Calculated properties

crystal	space group	system	theory	remark	atomic volume [Å³/atom]	lab value
Cd5HgTe6	C2/m	at 3 GPa	PET-MAD-S 1.6 (machine-learned potential)	-	26.8	-
Mo2Pt4NiSi5	Pm	+2% uniaxial strain along [001]	PET-OMat-S (machine-learned potential)	-	15.0	-
monoclinic Nb2WHfO8	C2/m	-	GGA-PBE	-	12.1	-
Hg2PBr	R3m	-	GGA-PBE	-	31.7	-
hexagonal GeSiC2	P-6m2	-0.5% axial strain in the [0001] direction	PBEsol+D3(BJ)-ATM	-	13.8	-
hexagonal GaN	P63/mmc	-	DFT-LDA	-	15.0	GaN (P63mc): volume = 11.52 Å³/atom (diffraction)
fcc Pd	-	-	GGA-PBEsol	-	14.5	volume = 14.75 Å³/atom (diffraction)
cubic Li2CdPb	Fm-3m	-	r2SCAN meta-GGA	-	19.6	volume = 18.71 Å³/atom (diffraction)
Ag2PbSnS4	C2/m	-	GGA-PBEsol	-	20.2	-
wurtzite AlP	-	-	r2SCAN meta-GGA	-	20.5	-
cubic ZnCr2O4	Fd-3m	-	rigid-ion Morse (force field)	not the ground state	10.4	volume = 10.32 Å³/atom (298 K, diffraction)
monoclinic Ga6AlN2As5	Cm	-	PBEsol+D3(BJ)	-	18.6	-
tetragonal TaSbO5	I4mm	pressure: 4 GPa	r2SCAN meta-GGA	-	17.9	-
orthorhombic LaLuAl2O6	Pmma	Pmma ordered phase, 67% dissimilar pairs	GGA-PBE	-	10.7	-
hexagonal LuGaO3	P63/mmc	(11-20)-plane biaxial strain: -1.6%	GGA-PBE	-	11.9	-
hexagonal HfWN2	P-6m2	(0001)-plane biaxial strain: -1.2%	GGA-PBE	-	10.8	-
orthorhombic PdNi2	Immm	NM calculation	GGA-PBE	-	12.4	-
hexagonal Sc2TaBiN4	P-6m2	-	GGA-PBE	-	12.4	-
monoclinic RuCo2NiSi8	C2/m	pressure: 3 GPa	GGA-PBEsol	-	13.0	-
trigonal RuIrCo	P3m1	+2% axial strain in the [11-20] direction	GGA-PBEsol	-	12.9	-
orthorhombic WSeO6	Pmma	-	GGA-PBE	-	14.5	-
orthorhombic Ag3CuAl8	C222	(001)-plane biaxial strain: -0.8%	GGA-PBE	-	17.0	-
tetragonal MgZn5O6	P-4m2	+0.75% axial strain in the [100] direction	GGA-PBE	-	12.4	-
orthorhombic NbW3S8	Pmm2	-	PBE+D3(BJ)	-	17.7	-